First-principles data

DFT-PBEsol run on Fe2CoNi (Fm-3m) finished: total magnetic moment per atom = 1.97 Bohr magnetons per atom
DFT-PBEsol run on titania (TiO2) (Pnma, orthorhombic), +2.25% [100]/[001] shear strain finished: E(ε) − E(0) = 0.598 meV atom⁻¹, shearing stress (τ) = 0.533 GPa
PET-OMat-S+D3(BJ) (machine-learned potential) run on ZnSCl (P2_1/m, monoclinic) finished: atomic volume = 18.8 A^3/atom
PET-OMat-S (machine-learned potential) run on rock-salt HfN (Fm-3m), +3.6% biaxial strain in the (111) plane, other dimensions held finished: E(ε) − E(0) = 50.21 meV atom⁻¹, mean in-plane normal stress in the tension-positive convention = 17.91 GPa
PET-MAD-S 1.6 (machine-learned potential) run on ordered W0.5Mo0.5Si2 (C2/m, monoclinic), (001) in-plane biaxial strain of -1.5% finished: E(ε) − E(0) = 9.048 meV atom⁻¹, mean in-plane normal stress in the tension-positive convention = -7.490 GPa
WC run on Fe3Sn (Fm-3m) finished: atomic volume = 13.3 A^3/atom; vs measured: Fe3Sn (P63/mmc): volume 13.98 Å³/atom (diffraction)
DFT-PBE run on Pb2HfTiO6 (Pmm2, orthorhombic) finished: E_f = -2.45 eV atom⁻¹
CHGNet 0.3.0 (machine-learned potential) run on ordered GeS0.5Se0.5, two-dimensional (2D) nanosheet, ε = +4% along the shortest lattice translation, zero transverse strain (remark: doubtful: it relaxed to a cell whose proportions differ from the given one's by over 8%; without LO-TO splitting) finished: top zone-centre optical mode = 233 cm⁻¹
r2SCAN+D3(BJ) run on NaSr2SiCl (P4mm) (remark: doubtful: it includes the strain energy of another functional's geometry) finished: E_f = -0.86 eV atom⁻¹
GLLB-SC run on NaBr (Fm-3m), on the lattice of NaCl finished: computed min. direct gap = 8.320 eV; vs measured: unstrained NaBr (rock-salt, Fm-3m): band gap 7.5 eV (approximate)
SevenNet-l3i5 (machine-learned potential) run on W2MoO9 (P-3m1) finished: softest optical mode frequency at q = 0 (negative if unstable) = -196.8 cm⁻¹
DFT-PBE run on Pb2ZrTiO6 (Amm2), +0.75% biaxial strain in the (001) plane finished: direction-averaged hole mass mh (harmonic mean) = 0.572 m_0
DFT-PBEsol run on GaAl2P2N (Imm2, orthorhombic) finished: effective mass of electrons = 0.22 m_0
optB86b-vdW run on PtLi (Pm-3m) finished: N(E) within ~0.2 eV of EF = 0.350 states/eV per atom, average band velocity magnitude at EF = 10.01 10⁵ m/s
DFT-PBE run on gallium(III) arsenide (GaAs) (P6_3/mmc, hexagonal), at p = 12 GPa finished: density of states at the Fermi energy = 0.372 states/eV per atom
Stillinger-Weber (force field) run on Cd3ZnSeTe3 (R3m) finished: softest optical mode frequency at q = 0 (negative if unstable) = 38.15 cm⁻¹